How well do first-principles methods describe CaMgSi (Pnma)?

### Volume
| source | value | notes |
|---|---|---|
| LAK | 22.56 Å³/atom | calculated |
| MS2 | 22.58 Å³/atom | calculated |
| PET-OMat-S (machine-learned potential) | 22.88 Å³/atom | calculated |
| OFR2 | 22.36 Å³/atom | calculated |
| revPBE | 23.51 Å³/atom | calculated |
| PBEsol | 22.3 Å³/atom | calculated |
| r²SCAN+rVV10 | 22.63 Å³/atom | calculated |
| HSE06 | 22.82 Å³/atom | calculated |
| BLYP | 23.55 Å³/atom | calculated |
| PBE | 22.93 Å³/atom | calculated |
| r²SCAN+D3 | 22.32 Å³/atom | calculated |
| LDA | 21.5 Å³/atom | calculated |
| PET-MAD-S 1.6 (machine-learned potential) | 22.78 Å³/atom | calculated |
| PBE0 | 22.78 Å³/atom | calculated |
| lab | 22.68 Å³/atom | 100 K, diffraction |
| lab | 22.93 Å³/atom | 296 K, diffraction |

### Band gap
| source | value | notes |
|---|---|---|
| r²SCAN | 0.16 eV | calculated |
| B3LYP | 0.87 eV | calculated |
| DD-r²SCANH | 0.35 eV | calculated |
| PBE | 0.00 eV | calculated |
| PBE0 | 0.87 eV | calculated |
| PW91 | 0.00 eV | calculated |
| r²SCAN+D3 | 0.14 eV | calculated |
| LDA | 0.00 eV | calculated |
| HSE06 | 0.29 eV | calculated |
| GW (G₀W₀@HSE06) | 0.53 eV | calculated |
| BEEF-vdW | 0.00 eV | calculated |
| WC | 0.00 eV | calculated |
| PBEsol | 0.00 eV | calculated |
| GW (G₀W₀@r²SCAN) | 0.49 eV | calculated |
| lab | 0.26 eV | photoemission |